Simulation summary

In the lab, unstrained BaMoO4 (I41/a) shows a static permittivity of 9.84 (microwave dielectric measurement). At the r2SCAN level, scheelite-type barium molybdate (under biaxial strain of -1.5% in the (001) plane) shows a total (electronic + ionic) dielectric constant of 9.

At the PBEsol level, HfNbC (R3m) shows an elastic stiffness constant C13 of 112.6 GPa, an elastic stiffness constant C33 of 307.6 GPa, an elastic stiffness constant C44 of 22.66 GPa, a Poisson's ratio νH in the Hill approximation of 0.371, an aggregate compressional wave velocity VP of 4.896 km/s and a shear sound speed (polycrystalline) of 2.215 km/s.

At the mBEEF level, FePdNi4 (F-43m) (remark: doubtful) shows a magnetic moment per atom of 1.0 μ_B/atom.

According to PET-OMAD-S (machine-learned potential), L12 NbZn3 has an aggregate compressional wave velocity VP of 5.268 km/s, a shear sound speed (polycrystalline) of 2.935 km/s and an elastic-constant Debye temperature TD of 398.3 K.